InAl2AsBi2 (Cm) / r2SCAN+D4 / ΔEf: -0.14 eV atom⁻¹
ScGe2GaTe5 (P3m1) / LDA / V/N: 26.0 Å³ per atom
ordered In0.5Al0.5 (R-3m) / PET-OMat-S (machine-learned potential) (remark: doubtful: it relaxed to a cell whose proportions differ from the given one's by over 8%) / V/N: 22.1 Å³ per atom
Cs2Rb2Cl3Br (P4mm) / PBE / ΔEf: -1.91 eV atom⁻¹
TaNbN (P3m1), +0.5% uniaxial strain along [0001] / PBE / V/N: 13.7 Å³ per atom
SnGeSiO6 (P2) / r2SCAN (remark: doubtful) / harmonic mean of the directional hole effective masses: 2.964 m_0
PtAu (R-3m) / optB88-vdW / DOS within ~0.2 eV of EF: 0.599 states/eV per atom / mean Fermi speed: 6.276 10⁵ m/s
ScBN2 (I41/amd), under 5 GPa / PET-OMAD-S (machine-learned potential) / V/N: 9.4 Å³ per atom
Rh2S3 (R-3c), under 6 GPa / PBE / V/N: 15.9 Å³ per atom; vs observed: Rh2S3 (Pbcn) at ambient pressure: volume = 15.54 Å³/atom (diffraction)
MgPb4SSe4 (I4mm), +2.4% biaxial strain in the (110) plane / PBE / perpendicular strain ε⊥ along the (110) normal: -0.418 %
zincblende BSb / r2SCAN / V/N: 18.2 Å³ per atom
Sn2AsI (R-3m), under 3 GPa / LDA / DOS within ~0.2 eV of EF: 0.144 states/eV per atom
CuAl7 (C2/m), under 3 GPa / EAM (force field) / V/N: 15.5 Å³ per atom
WSn3O8 (Pmmm), (100) biaxial strain, ε = +1% / PBEsol / V/N: 12.4 Å³ per atom
Co2PtNiSi4 (Pm), (010) biaxial strain, ε = +2% / r2SCAN / DOS within ~0.2 eV of EF: 0.310 states/eV per atom
ScTe (Fm-3m) / PBE / elastic modulus C44: 13.75 GPa